DFT results

WMoO6 (tungsten molybdenum oxide) (P2_1/m), +1% biaxial strain in the (001) plane
functional: GGA-PBE
lattice constant a: 6.771 Å
lattice constant b: 5.383 Å
lattice constant c: 6.640 Å
density: 5.336 g/cm³
mean distance to the nearest neighbour: 1.825 Å
shortest distance from Mo to its first shell of neighbours: 1.725 Å

C2SiV (P3m1)
functional: GGA-PBEsol
volume: 11 Å³ per atom

La2RuGaO6 (I4/m)
functional: GGA-PBEsol
formation energy: -2.5 eV per atom

ScInN2 (scandium indium nitride) (Pna2_1)
functional: GGA-PBE
mean electron effective mass: 0.50 electron masses

Ga3AlAs4 (gallium aluminum arsenide) (P3m1)
functional: GGA-PBEsol
lowest optical phonon at the zone centre (negative if imaginary): 47.11 cm⁻¹

SrZn2Sb2 (strontium zinc antimonide) (P-3m1)
functional: RPBE
remark: doubtful: it includes the strain energy of another functional's geometry
formation energy: -0.5 eV per atom

InAlSb2 (indium aluminum antimonide) (P3m1), +2.4% biaxial strain in the (0001) plane
functional: r²SCAN+D3(BJ)
calculated smallest direct gap: 0.514 eV

Mg5Zn2S7 (magnesium zinc sulfide) (Immm)
functional: r²SCAN
volume: 17 Å³ per atom

TiO2-II (Pbcn), -3% uniaxial strain along [010], other dimensions held
functional: r²SCAN
hole mass (harmonic mean over directions): 2.310 m_e
energy relative to the unstrained cell: 10.91 meV/atom
uniaxial stress, positive in tension: -10.96 GPa
experiment: unstrained TiO2 (anatase, I41/amd): hole mass = 0.8 m_e (298 K)

PtNi3Ge4 (platinum nickel germanide) (R3)
functional: GGA-PBEsol
formation energy: -0.2 eV per atom

BaSnTi2O6 (barium tin titanium oxide) (Imm2)
functional: SevenNet-l3i5+D3(BJ) (machine-learned potential)
formation energy: -2.8 eV per atom

Hf2N2ClBr, sheet
functional: LDA
calculated band gap: 2.1 eV

TiSnS4 (P3m1)
functional: r²SCAN+D3(BJ)
remark: doubtful
hole mass (harmonic mean over directions): 0.286 m_e

Cu-In-Sn compound CuInSn (P3m1)
functional: PET-OMat-S (machine-learned potential)
elastic constant C44: 17.17 GPa
Poisson's ratio (Hill average): 0.444
longitudinal speed of sound in a polycrystal: 2.777 km/s
transverse speed of sound in a polycrystal: 0.884 km/s
elastic Debye temperature: 107.2 K

Al2In4P3Sb3 (Cm)
functional: GGA-PBEsol
remark: without LO-TO splitting
highest zone-center phonon frequency: 359 cm⁻¹

HfSiC2 (P63mc)
functional: TPSS
remark: doubtful: it includes the strain energy of another functional's geometry
formation energy: -0.1 eV per atom

CoNiSi4 (cobalt nickel silicide) (R-3m), +2% biaxial strain in the (0001) plane
functional: GGA-PBEsol
remark: doubtful
mean in-plane stress, positive in tension: 6.946 GPa

Li2PdAu (Fm-3m)
functional: LDA
bulk modulus: 93 GPa

BaFH (F-43m)
functional: LDA
volume: 19 Å³ per atom

BN, two-dimensional crystal, +1% biaxial strain in its plane
functional: PET-OMat-S (machine-learned potential)
remark: without LO-TO splitting
highest zone-center phonon frequency: 1285 cm⁻¹

Ba2FeTaO6 (barium iron tantalum oxide) (P4/mmm), -1.5% uniaxial strain along [110]
functional: CHGNet 0.3.0 (machine-learned potential)
remark: not the ground state
energy relative to the unstrained cell: 1.732 meV/atom
uniaxial stress, positive in tension: -2.654 GPa

ScGaN2 (scandium gallium nitride) (P4/mmm), +0.5% biaxial strain in the (100) plane
functional: GGA-PBEsol
volume: 11 Å³ per atom

Mn-Ru-Al compound MnRu2Al (I4/mmm), -3% biaxial strain in the (001) plane, other dimensions held
functional: r²SCAN+rVV10
density of states within about 0.4 eV of the Fermi level: 0.367 states/eV per atom
largest spin moment on one atom: 2.662 μB

STe3Zn4 (Cm)
functional: LDA
volume: 25 Å³ per atom

Hg5S2Se2Te (Imm2), +4.5% shear strain between [010] and [100]
functional: GGA-PBEsol
calculated band gap: 0.0 eV

YSc3InN5 (yttrium scandium indium nitride) (Cm), -1% biaxial strain in the (010) plane
functional: GGA-PBEsol
lattice constant a: 10.58 Å
lattice constant b: 3.272 Å
lattice constant c: 7.883 Å
density: 5.685 g/cm³
mean distance to the nearest neighbour: 2.215 Å
shortest distance from N to its first shell of neighbours: 2.165 Å

MnCoSb6 (manganese cobalt antimonide) (C2/m)
functional: r²SCAN
calculated band gap: 0.0 eV

MgSnO2 (P4mm)
functional: SevenNet-l3i5 (machine-learned potential)
remark: doubtful: it includes the strain energy of another functional's geometry
formation energy: -1.7 eV per atom

Pt-Rh-Cu-Al compound PtRh3CuAl3 (P4mm)
functional: PET-OMat-S (machine-learned potential)
volume: 14 Å³ per atom

C2GeTa (P6_3mc), on the lattice of TaSiC2
functional: PET-MAD-S 1.6 (machine-learned potential)
lowest optical phonon at the zone centre (negative if imaginary): 66.70 cm⁻¹

RbNiCl3 (P63/mmc)
functional: SevenNet-l3i5 (machine-learned potential)
volume: 26 Å³ per atom
experiment: volume = 24.74 Å³/atom (diffraction)

PtAuSn8 (C222)
functional: GGA-PBEsol
volume: 25 Å³ per atom